With rSCAN, we obtain for a sheet of SnCdS2 an electron effective mass m* of 0.37 m0.

Calculations on a sheet of AgInI2 (+1.6% uniaxial strain along a shortest lattice vector) with DFT (PBE) yield a lattice constant a of 4.667 Å, a unit cell dimension b of 9.308 Å, a mean nearest-neighbour distance of 2.956 Å, a z_max − z_min of the atomic positions of 5.361 Å, a distance from silver to the closest atom in its first coordination shell of 2.866 Å and a d_max from Ag to its first coordination shell of 3.131 Å.

With SevenNet-l3i5+D3(BJ) (machine-learned potential), we obtain for PbIn2ZrO6 in R32, no. 155 a min. optical phonon freq. at Γ (imag. as negative) of -248.7 cm⁻¹.

Calculations on ordered Hg0.5Zn0.5S0.5Se0.5 in R3m, no. 160 (-1% biaxial strain in the (0001) plane) with DFT (PBEsol) yield a cell volume per atom of 23.5 Å3/atom.

With vdW-DF, we obtain for SnCdO2 in P4mm a formation energy of -1.20 eV/atom.

Calculations on Ga4PSb3 in Cm with DFT (PBE) (remark: doubtful: it includes the strain energy of another functional's geometry) yield a formation energy of -0.16 eV/atom.

With HSE06@PBE, we obtain for ordered LiTa0.5Nb0.5O3 in Fm-3m, no. 225 a calculated Eg of 3.83 eV.

With DFT (PBE), we obtain for Ge3Si3N8 in R3 (+2% biaxial strain in the (10-10) plane) (remark: doubtful) a harmonic average of the effective mass of holes over crystal directions of 1.289 m0.

With DFT (PBE), we obtain for MnGa4 in Im-3m, no. 229 (remark: doubtful) a near-Fermi-level density of states (DOS, window half-width ≈ 0.4 eV) of 0.357 states/eV per atom.

Calculations on CoNiGeSi in Pmc2_1, no. 26 (-1.5% uniaxial strain along [100]) with r2SCAN meta-GGA yield a near-Fermi-level density of states (DOS, window half-width ≈ 0.2 eV) of 0.340 states/eV per atom.

Calculations on A-Nd2O3 with rigid-ion Morse (force field) yield a cell volume per atom of 15.7 Å3/atom. As measured, Nd2O3 (P321) has a volume of 15.35 Å³/atom (diffraction).

With DFT (PBE), we obtain for ZrB2 in P6/mmm, no. 191 (on the lattice of AlB2) a mean nearest-neighbour distance of 1.956 Å and a ⟨d⟩ from the Zr site to its 12 NNs of 2.392 Å.